DFT results

CsRbH2Cl4 (I422, #97), (1 0 0) face, 10.7 Å slab by HSE06 → calculated min. direct gap 6.371 eV
CdI2-type calcium diiodide, 2D form, 1 layer thick by rVV10 → calculated min. direct gap 4.316 eV
K2Pb2Ge2O7 (P-3, #147), (10-10) face, 15.0 Å slab by MS0 → calculated min. direct gap 2.770 eV
Al2AsSb (Pmc21, #26) by HISS → calculated min. direct gap 1.824 eV
In3As2Sb (Cmc21, #36), (1 1 0) face, 13.0 Å slab by mTASK → calculated min. direct gap 1.419 eV
MgHfN2 (R-3m, #166), (10-10) face, 3.7 Å slab by HSE06 → calculated min. direct gap 1.743 eV
silicon(IV) sulfide (Pna21, #33), (1 1 0) face, 13.9 Å slab by HSE06 → calculated min. direct gap 2.103 eV
ZnSbI (Cmcm, #63), 2D form, 2-layer stack by rVV10 → calculated min. direct gap 0.360 eV
Cs2MgBr4 (I4/mmm, #139), (1 0 0) face, 8.0 Å slab by HSE06 → calculated min. direct gap 4.676 eV
SrAu2SnS4 (I222, #23), (1 0 0) face, 9.7 Å slab by HSE06 → calculated min. direct gap 2.481 eV
RhTeBr (P21/m, #11) by HSE06+D3 → calculated min. direct gap 1.529 eV
Ge2Si (C2, #5), (0 0 1) face, 12.1 Å thick hydrogen-passivated film by HISS → calculated min. direct gap 2.359 eV
CdZn4S3Se2 (I-4m2, #119), (1 0 0) face, 5.9 Å slab by r2SCAN → calculated min. direct gap 2.058 eV
monoclinic zirconium(IV) oxide, (1 1 0) face, 7.3 Å slab by optPBE-vdW → calculated min. direct gap 3.825 eV; vs experiment: bulk ZrO2 (monoclinic, P21/c): smallest direct gap 5.3 eV (electron energy loss spectroscopy)
LaAgSeTe (R-3m), (11-20) surface, 7.1 Å film by HSE06 → calculated min. direct gap 2.089 eV
GaAlSSe2 (Cc), (010) surface, 5.7 Å film by HSE12s+SOC → calculated min. direct gap 2.641 eV